With GFN1-xTB (tight binding), we obtain for GaInN2 (P-4m2) a volume of 15 Å³ per atom. With PBEsol, we obtain for CoFeNbSi (F-43m) a volume of 12 Å³ per atom. With PBEsol, we obtain for tetragonal barium metatitanate (P4mm) a volume of 13 Å³ per atom. In experiments on it, the volume is 12.86 Å³/atom (diffraction). Calculations on CsCl-type FeV with PBE yield a volume of 12 Å³ per atom. Experimentally, FeV (Pm-3m) has a volume of 12.32 Å³/atom (diffraction). Calculations on 3R-molybdenum(IV) selenide with PBE+D3(BJ) yield a volume of 20 Å³ per atom. Calculations on Al9Nb2Ti (C2/m) with PBEsol yield a volume of 16 Å³ per atom. With PBE+D3(BJ), we obtain for Mo2S2SeTe (Cm) a volume of 19 Å³ per atom. With r2SCAN+D3(BJ)-ATM, we obtain for Al2GeSiO7 (Cm) a volume of 10 Å³ per atom. With LDA, we obtain for aluminium monoxycarbide (P-6m2) a volume of 10 Å³ per atom. With PBE, we obtain for fcc elemental iron a volume of 11 Å³ per atom. When Fe (Fm-3m) is measured, the volume is 11.58 Å³/atom (diffraction). With PBEsol, we obtain for NiBaS2 (P4/nmm) a volume of 21 Å³ per atom. Experimentally, it has a volume of 21.82 Å³/atom (diffraction). Calculations on PtSSe (P21/m) with optB88-vdW yield a volume of 21 Å³ per atom. With optB88-vdW, we obtain for 2H-tungsten(IV) telluride a volume of 27 Å³ per atom. Calculations on Zr2CsAs2 (I4/mmm) with PBEsol yield a volume of 31 Å³ per atom. With rev-vdW-DF2, we obtain for In2Al2Sb3N (Cmm2) a volume of 27 Å³ per atom. With PBEsol, we obtain for SiC3 (R3m) a volume of 8 Å³ per atom.